Calculated properties

Within DFT (PBEsol), FrAgCu2Te2 (C2/m, no. 12) is found to have an enthalpy of formation of -0.19 eV atom⁻¹.
NaScS2 (P-3m1) was studied in PET-OMat-S+D3(BJ) (machine-learned potential), where its elastic constant C44 equals 28.10 GPa, its Poisson's ratio (Voigt–Reuss–Hill average) equals 0.244, its polycrystalline longitudinal sound velocity equals 6.102 km/s, its isotropic aggregate V_S equals 3.553 km/s and its Debye temperature (elastic) equals 434.6 K.
Within PET-OMat-S (machine-learned potential), Ru3InSiGe (I4/mmm, no. 139) is found to have an elastic constant C44 of 40.49 GPa, a Poisson's ratio (Voigt–Reuss–Hill average) of 0.346, a polycrystalline longitudinal sound velocity of 5.291 km/s, an isotropic aggregate V_S of 2.564 km/s and a Debye temperature (elastic) of 351.9 K.
Within SCAN+rVV10, Mo2N (P-31m, no. 162) is found to have an enthalpy of formation of -0.33 eV atom⁻¹. In the lab, Mo2N (I41/amd) shows a formation enthalpy of -81.89 kJ/mol, or -0.2829 eV/atom (powder, 298 K, combustion calorimetry).
Within r2SCAN meta-GGA, TiSiTaC3 (Imm2, no. 44) is found to have an atomic volume of 10.0 A^3/atom.
Within r2SCAN+D3(BJ)+SOC, In3Ga2P2As3 (C2, no. 5) is found to have a theoretical band gap of 0.80 eV.
Within PET-OMAD-S+D3(BJ) (machine-learned potential), LiTiRhSi (F-43m) is found to have an atomic volume of 12.5 A^3/atom.
PbGeAs2 (I-42d) (on the lattice of CdGeAs2) was studied in DFT (PBEsol), where its mean NN distance equals 2.447 angstrom and its average distance from the Pb site to its 4 nearest neighbors equals 2.750 angstrom.
beta-Lu2Si2O7 (external pressure of 8 GPa) was studied in DFT (PBEsol), where its static ε_r equals 9.0.
Y5Ge (C2/m) was studied in PET-OMat-S (machine-learned potential) (remark: doubtful), where its lowest ω_opt(Γ) (< 0 if imaginary) equals 36.96 cm⁻¹.
Within DFT (PBEsol), AgAlSe2 (P42/m) (remark: without LO-TO splitting) is found to have a highest phonon wavenumber at q = 0 (without LO–TO splitting) of 427 cm⁻¹.
Within HSE06 hybrid DFT, CsZn2BO3Cl2 (R32, no. 155) (-0.5% isotropic strain within the (0001) plane) is found to have a strain perpendicular to the (0001) plane of 0.633 %.